Simulation summary

Formula  Space group  System  expt.  Theory  Remark  Result
InSb₂Te₄  R3̄m  -  -  r2SCAN+rVV10  -  bulk modulus 35 GPa
antiperovskite Co₃ZnN  -  (211) surface plane  -  r2SCAN  -  surface energy 2.0 J/m²
Mn3B  Cmcm  -  -  r2SCAN  -  largest atomic moment 2.94 μB; magnetisation 0.00 T; size of the spin polarisation at Fermi level 0.00 %; lead of parallel spins over the best other order -215 meV per magnetic atom
Tl2Se3  C2/c  -  -  HSE06 with spin-orbit coupling  -  inversion energy by HSE06 (negative if inverted) 1.32 eV; band gap by HSE06 with spin-orbit coupling 0.99 eV; topological band gap by HSE06 0.00 eV
Mg4HgS5  R3m  -  -  r2SCAN  -  lattice thermal conductivity along a at 300 K by the Boltzmann equation in r2SCAN 9.06 W/(m K); lattice thermal conductivity along b at 300 K by the Boltzmann equation in r2SCAN 9.06 W/(m K); lattice thermal conductivity along c at 300 K by the Boltzmann equation in r2SCAN 1.19 W/(m K); free path beyond which half of the heat is carried at 300 K by the Boltzmann equation in r2SCAN 19.7 nm; mean lattice thermal conductivity with one isotope of each element at 300 K by the Boltzmann equation in r2SCAN 6.67 W/(m K); share of the heat-carrying phonons' scattering that is by four-phonon collisions at 300 K by the Boltzmann equation in r2SCAN 19.8 %
Ca₂CuCoN₂  Pmmm  -  -  Boltzmann equation in r2SCAN  without scattering by spins  ratio of the best direction's lattice thermal conductivity to the worst's at 300 K by the Boltzmann equation in r2SCAN 4.70; lattice thermal conductivity in its worst direction at 300 K by the Boltzmann equation in r2SCAN 6.22 W/(m K); mean lattice thermal conductivity at 300 K by the Boltzmann equation in r2SCAN 18.43 W/(m K)
In₄SnS₈  R3m  -  -  r2SCAN+rVV10 with the gap of HSE06, with independent particles  -  highest principal long-wave refractive index 2.56; energy of the single oscillator that stands for its dispersion 5.5 eV
LiTaO₂  P6₃/mmc  -  -  r2SCAN with spin-orbit coupling  -  band gap with spin-orbit coupling in r2SCAN 1.92 eV
RhPd₃Sb₈  P2/m  (110) surface plane  -  r2SCAN+rVV10  -  surface energy 0.8 J/m²
Ca₂RhAl₃  P6₃/mmc  (101̄0) surface plane  -  r2SCAN  -  surface energy 1.0 J/m²
Na₂CuP  Cmcm  -  -  HSE06  -  formation energy -0.4 eV per atom
alpha-Bi₂Se₃  -  -  band gap = 0.27 eV (tetradymite, 298 K)  r2SCAN+D4  -  calculated least direct gap 0.69 eV
K₂CdGeS₄  C2  -  -  r2SCAN  -  calculated band gap 3.1 eV
SrTi₅O₁₁  P2₁/c  -  -  r2SCANh  -  volume 12 Å³ per atom
K₃GaO₃  C2/m  -  -  r2SCAN  -  bulk modulus 44 GPa
Ca₃Zn₂Ge₃  Cmcm  -  -  Meep, on r2SCAN  -  wire-grid extinction ratio at 193 nm 11.0 dB; wire-grid transmittance at 193 nm 25 %
In₅Bi₂Te  Cm  (100) surface plane  -  r2SCAN+rVV10  -  surface energy 0.5 J/m²
Ba₄Au₃Si₂₀  Pm3̄n  -  volume = 20.96 Å³/atom (diffraction)  r2SCAN, at 300 K with vibrations  -  volume at 300 K with vibrations by r2SCAN 21.39 Å³ per atom
ScGeTe₄  Cmc2₁  -  -  r2SCAN+D4  -  density 5.78 g/cm³; energy above competing phases 55 meV/atom; states at Fermi level 0.29 per eV per atom
Lu₅Se₄  R3̄m  -  -  G0W0@r2SCAN  -  lifetime of electrons at 2 eV by G0W0 5.1 fs; inelastic mean free path of electrons at 2 eV by G0W0 1.7 nm; inelastic mean free path of electrons at 5 eV by G0W0 0.4 nm; lifetime of holes at 2 eV by G0W0 2.3 fs; inelastic mean free path of holes at 2 eV by G0W0 0.8 nm
Sc₃AsTe₃  I4₁32  (411) surface plane  -  r2SCAN  -  surface energy 0.6 J/m²
RbIF₄  I4/mcm  -  -  r2SCAN+rVV10  -  net magnetic moment 0.0 μB per atom
BaSrLuBiO₆  F4̄3m  (100) surface plane  -  r2SCAN  perhaps lowered by a distortion  surface energy 1.1 J/m²
HfTaN  P4/nmm  -  -  r2SCAN  -  ratio of the second-greatest to the greatest of the three principal plasma energies 1; share of sunlight that a flat surface absorbs 42 %; transmittance of daylight through a film 200 nm thick 0.00 %; plasmonic quality −ε1/ε2 at 555 nm 0.35; reflectance at 555 nm 53 %; contrast of the reflectance between polarisations at 555 nm 5 points
Heusler Co₂VSi  -  (331) surface plane  -  r2SCAN  -  surface energy 2.6 J/m²
TiSn₂O₄  P4₂/mbc  temperature: 300, grain: 20, mass of: Sn, mass: 300.0  -  Boltzmann equation in r2SCAN, with Sn's mass set to 300  -  mean lattice thermal conductivity at 300 K by the Boltzmann equation in r2SCAN, with one element's mass changed 3.08 W/(m K); lattice thermal conductivity in its best direction at 300 K by the Boltzmann equation in r2SCAN, with one element's mass changed 5.71 W/(m K); lattice thermal conductivity in its worst direction at 300 K by the Boltzmann equation in r2SCAN, with one element's mass changed 1.77 W/(m K); ratio of the best direction's lattice thermal conductivity to the worst's at 300 K by the Boltzmann equation in r2SCAN, with one element's mass changed 3.23; mean lattice thermal conductivity with one isotope of each element at 300 K by the Boltzmann equation in r2SCAN, with one element's mass changed 3.12 W/(m K); mean width of the phonons, as a share of their frequency, at 300 K by the Boltzmann equation in r2SCAN, with one element's mass changed 5.90 %
Mg5Se4S  Immm  -  -  phonons at Γ and the response to a field (r2SCAN)  -  static permittivity, as AMSET was given it 17.4; polar phonon's effective energy 40 meV
Ta2Ni3Si  P63/mmc  -  -  r2SCAN  -  bulk modulus 240 GPa
chalcopyrite AgGaSe₂  -  -  thermal conductivity = 1.1 W/(m K) (single crystal, in the basal plane), thermal conductivity = 1 W/(m K) (single crystal, along c)  r2SCAN+rVV10  -  lattice thermal conductivity along a at 300 K by the Boltzmann equation in r2SCAN 0.70 W/(m K); lattice thermal conductivity along b at 300 K by the Boltzmann equation in r2SCAN 0.70 W/(m K); lattice thermal conductivity along c at 300 K by the Boltzmann equation in r2SCAN 0.61 W/(m K); free path beyond which half of the heat is carried at 300 K by the Boltzmann equation in r2SCAN 4.1 nm; mean lattice thermal conductivity with one isotope of each element at 300 K by the Boltzmann equation in r2SCAN 0.67 W/(m K); share of the heat-carrying phonons' scattering that is by four-phonon collisions at 300 K by the Boltzmann equation in r2SCAN 33.0 %
β-Ga2Se3  Cc  -  -  a model fitted to full electron-phonon transport (PBEsol, on bands fitted to HSE06's, with spin-orbit coupling)  -  best power factor with holes, as a mean over directions, by a model fitted to full matrix elements 5.4 μW/(cm K²); best power factor with electrons, as a mean over directions, by a model fitted to full matrix elements 5.9 μW/(cm K²)
SrCu2(SeO3)2Cl2  P21  -  -  r2SCAN+U  -  volume 16 Å³ per atom
Bi₅Se₅S₂  C2/m  (001) surface plane  -  r2SCAN+rVV10  -  surface energy 0.3 J/m²